At the PET-MAD-S 1.6 (machine-learned potential) level, Hf1 Mg4 Sc6 Zr1 (#139) (-2% biaxial strain in the (001) plane) shows a V/N of 23.3 A^3/atom.
At the DFT (r2SCAN) level, Rb2SrSn2S4 (C2/m) (+2% biaxial strain in the (001) plane) shows a V/N of 31.4 A^3/atom.
According to DFT (r2SCAN), V2PdAu (P4/mmm) has a V/N of 14.5 A^3/atom.
According to DFT (r2SCAN), Au1 Sb1 Se1 (#12) (at 6 GPa) has a V/N of 23.2 A^3/atom.
At the hybrid DFT (HSE06) level, Cu1 Ge2 Sr1 Zn1 (#119) shows a V/N of 19.5 A^3/atom.
According to DFT (r2SCAN), TaAu5 (P-62m) has a V/N of 17.4 A^3/atom.
According to DFT (r2SCAN), Ruddlesden-Popper Ba2SnO4 (I4/mmm) (at 3 GPa) has a V/N of 16.1 A^3/atom. In the lab, Ba2SnO4 (I4/mmm) at ambient pressure shows a volume of 16.17 Å³/atom (diffraction).
According to PET-OMat-S+D3(BJ) (machine-learned potential), Na2H11PO8 (Pmn21) has a V/N of 9.4 A^3/atom. When it is measured, the volume is 9.72 Å³/atom (diffraction).
According to SevenNet-0 (machine-learned potential), K2NiF4-type dipotassium manganese tetrafluoride has a V/N of 17.3 A^3/atom.
At the SevenNet-0 (machine-learned potential) level, As1 Ni5 V1 (#123) shows a V/N of 12.3 A^3/atom.
At the rev-vdW-DF2 level, TiMo3Se2Te6 (P3m1) (-1% biaxial strain in the (0001) plane) shows a V/N of 24.1 A^3/atom.
According to rev-vdW-DF2, H6SeSBr2 (R3m) (-1% biaxial strain in the (0001) plane) (remark: doubtful: it relaxed to a cell whose proportions differ from the given one's by over 8%) has a V/N of 15.7 A^3/atom.
At the HSE06+D3(BJ) level, Ag8 Cu1 Sn3 (#156) (at 2 GPa) shows a V/N of 17.9 A^3/atom.
According to MACE-MPA-0 (machine-learned potential), Co4 Lu1 Nb1 (#216) has a V/N of 13.8 A^3/atom.
According to PET-OMat-S (machine-learned potential), Ga2GeN (P63/mmc) (at 9 GPa) has a V/N of 13.5 A^3/atom.
At the SevenNet-0 (machine-learned potential) level, ordered InAs₀.₈₇₅Sb₀.₁₂₅ (#146) (+1.5% uniaxial strain along [11-20]) shows a V/N of 27.8 A^3/atom.
At the DFT (r2SCAN) level, Mo1 Pd7 (#139) (-0.75% biaxial strain in the (100) plane) shows a V/N of 14.8 A^3/atom.
At the DFT (LDA) level, Ca1 Cd2 P2 (#164) (+2% biaxial strain in the (0001) plane) shows a V/N of 21.5 A^3/atom. In experiments on unstrained Ca1 Cd2 P2 (P-3m1), the volume is 22.28 Å³/atom (diffraction).
At the DFT (PBEsol) level, Cd1 Cu2 Se3 Sn1 Te1 (#8) shows a V/N of 25.3 A^3/atom.
According to HSE06+D3, H1 In1 S1 (#6) (+2% uniaxial strain along [001]) has a V/N of 22.9 A^3/atom.
At the MACE-MPA-0 (machine-learned potential) level, strontium zirconium selenide (#62) (+0.5% uniaxial strain along [001]) shows a V/N of 26.6 A^3/atom.
At the DFT (r2SCAN) level, Mn1 Pb4 Se4 Te1 (#82) shows a V/N of 30.4 A^3/atom.
At the MACE-MPA-0 (machine-learned potential) level, CuAu-ordered In₀.₅Ga₀.₅P shows a V/N of 23.8 A^3/atom.
At the DFT (PBEsol) level, Co2 Ni1 Si2 (#160) shows a V/N of 10.5 A^3/atom.
At the TM level, Be1 Cd1 Ge1 O4 (#82) shows a V/N of 12.0 A^3/atom.
According to SevenNet-l3i5 (machine-learned potential), double perovskite LiLa₂RuO₆ has a V/N of 12.7 A^3/atom. Experiment gives LiLa2RuO6 (P21/c) a volume of 12.20 Å³/atom (diffraction).
At the HISS level, Au3 Mn2 Ni3 (#47) (remark: doubtful: it relaxed to a cell whose proportions differ from the given one's by over 8%) shows a V/N of 15.1 A^3/atom.
At the MACE-MPA-0 (machine-learned potential) level, Al4 Cu1 Ir1 Ni2 (#25) shows a V/N of 12.7 A^3/atom.
At the DFT (r2SCAN) level, Co1 Pd3 (#65) shows a V/N of 14.2 A^3/atom.
At the SG4 level, B7 N2 P5 (#119) shows a V/N of 9.8 A^3/atom.
At the DFT (PBEsol) level, Ag1 Cu1 Ta1 (#129) (-1% uniaxial strain along [100]) shows a V/N of 15.3 A^3/atom.
According to DFT (r2SCAN), Al1 Pd5 (#65) has a V/N of 14.6 A^3/atom.